Computed values

PET-OMAD-S (machine-learned potential) gives Mg5GaSn (space group P4/mmm) a bulk modulus of 41 GPa.
PET-MAD-S 1.6 (machine-learned potential) gives In4Te3S (space group Pm) (remark: doubtful: it relaxed to a cell whose proportions differ from the given one's by over 8%) a bulk modulus of 24 GPa.
DFT (r2SCAN) gives RhCo2Y2Si (space group C2/m, no. 12) a bulk modulus of 143 GPa.
DFT-PBEsol gives Ag2CaSe2 (space group P-3m1, no. 164) a bulk modulus of 61 GPa.
MACE-MPA-0 (machine-learned potential) gives LiReO4 (space group I-4) (remark: doubtful) a bulk modulus of 24 GPa.
MACE-MPA-0+D3(BJ) (machine-learned potential) gives ZnSbSe2S (space group P-1) a bulk modulus of 29 GPa.
DFT (r2SCAN) gives Sn2Ge2Te5Se3 (space group P1, no. 1) (remark: doubtful: it relaxed to a cell whose proportions differ from the given one's by over 8%) a bulk modulus of 19 GPa.
PET-OMAD-S (machine-learned potential) gives In4As3Bi (space group P-43m, no. 215) a bulk modulus of 46 GPa.
BEEF-vdW predicts that AlGaSc2N4 (space group P4/mmm, no. 123) has a bulk modulus of 196 GPa.
MACE-MPA-0 (machine-learned potential) predicts that Sc9Hf2Zr (space group Immm) has a bulk modulus of 56 GPa.
MACE-MPA-0 (machine-learned potential) gives Cd3BeO4 (space group I-42m, no. 121) a bulk modulus of 114 GPa.
MACE-MPA-0 (machine-learned potential) gives PtPdCr6N2 (space group Fm-3m, no. 225) a bulk modulus of 151 GPa.
DFT-PBEsol predicts that ZnLiKSe2 (space group I-4m2, no. 119) has a bulk modulus of 29 GPa.
PET-MAD-S 1.6+D3(BJ) (machine-learned potential) gives Al4InSb4As (space group Cm, no. 8) a bulk modulus of 53 GPa.
hybrid DFT (HSE06) predicts that ZrAlZn (space group I4mm) has a bulk modulus of 100 GPa.
hybrid DFT (HSE06) predicts that Ga5CuHf (space group P4/mmm, no. 123) has a bulk modulus of 93 GPa.
PET-OMAD-S (machine-learned potential) predicts that Zr6AlGa2C3 (space group C2/m) has a bulk modulus of 118 GPa.
rVV10 gives Bi3AsO4F4 (space group P1, no. 1) a bulk modulus of 31 GPa.
DFT-PBEsol predicts that Ga2AlK3O6 (space group C2/m, no. 12) has a bulk modulus of 122 GPa.
DFT-PBEsol predicts that InTe (space group Pnnm) has a bulk modulus of 49 GPa. When InTe (I4/mcm) is measured, the bulk modulus is 28.7 GPa (high-pressure diffraction).
DFT-PBEsol gives Cd8PtCu3 (space group Pm-3m, no. 221) a bulk modulus of 77 GPa.
PET-OMAD-S (machine-learned potential) gives AuTa (space group P4/nmm, no. 129) a bulk modulus of 189 GPa.
DFT-PBEsol gives La2AlCd (space group P4/mmm) a bulk modulus of 50 GPa.
DFT-PBEsol gives SnIn2Te3S2 (space group P1, no. 1) a bulk modulus of 17 GPa.